Calculated properties

According to HSE06@PBE, sodium niobium oxide (NaNbO3) (#160) has a calculated direct band gap of 5.084 eV. Experiment gives NaNbO3 (Pbcm) a smallest direct gap of 4.45 eV (295 K, spectroscopic ellipsometry).
At the PET-OMAD-S (machine-learned potential) level, wurtzite GaP (P63mc) (-1.5% biaxial strain in the (0001) plane) shows an atomic volume of 19.6 Å³ per atom. Experimentally, unstrained GaP (F-43m) has a volume of 20.24 Å³/atom (diffraction).
At the PBEsol level, Li1 S1 Sc1 Te1 (#25) (-3% (001) biaxial strain) shows an atomic volume of 21.0 Å³ per atom.
According to PBE, ordered Si0.5Ge0.5 (#6) has an aggregate shear-wave velocity VS of 3.801 km s⁻¹ and a θD from elastic constants of 446.6 K.
According to PET-OMAD-S (machine-learned potential), B1 In1 Si1 (#194) has an atomic volume of 17.1 Å³ per atom.
According to PBEsol, rock-salt YbSe (Fm-3m) (+3% biaxial strain in the (001) plane, other dimensions held) has a lowest ω_opt(Γ) (< 0 if imaginary) of 109.5 cm⁻¹, a mean clamped-ion dielectric constant of 5.947, a direction-averaged n(0) of 2.439 and a signed birefringence (nε − nω) of 0.016.
According to LDA, chromium iron cobalt silicide (CrFeCoSi) (#216) (external pressure of 5 GPa) has a net magnetization of 0.47 μ_B/atom. Experiment gives CrFeCoSi (alloy, Fm-3m) at ambient pressure a saturation moment per atom of 0.705 μB (saturation magnetization).
At the PBE+D3(BJ) level, ordered WReS1.5Se2.5 (#156) shows a D_calc of 9.187 g/cc, a ⟨dNN⟩ of 2.476 Å, a unit cell dimension a of 3.193 Å, a c-axis lattice parameter of 25.20 Å and a mean bond length between the Re site and its 6 nearest neighbours of 2.501 Å.